DFT results

We ran HSE06 on Al2Fe6Pb3Sn (space group Imm2) (at 9 GPa) and found that its theoretical band gap is 0.00 eV.
We ran HSE03 on NbAs (space group I41md) (+1.5% shear strain between [100] and [001]) and found that its theoretical band gap is 0.00 eV. When unstrained NbAs (I41md) is measured, the band gap is 0 eV (metallic, no gap).
When LaFCl2 (space group R3m) is calculated with HSE06+D3, the theoretical band gap is 5.97 eV.
We ran PBEsol on Cs2O6RuSc (space group Fm-3m) and found that its theoretical band gap is 0.00 eV.
We ran SOGGA on TaNbMo2 (space group Pmmm) (-2% biaxial strain in the (010) plane) and found that its theoretical band gap is 0.00 eV.
When BN2Sc (space group P3m1) is calculated with HSE06, the theoretical band gap is 3.16 eV.
We ran PBEsol on SiO2 (silicon dioxide) (space group P1) (+1% uniaxial strain along [100]) (remark: doubtful: it relaxed to a cell whose proportions differ from the given one's by over 8%) and found that its theoretical band gap is 5.74 eV. When unstrained SiO2 (quartz, P3121) is measured, the band gap is 9.0 eV (approximate).
We ran PBEsol on MnAu4Zn3 (space group I4/mmm) and found that its theoretical band gap is 0.00 eV.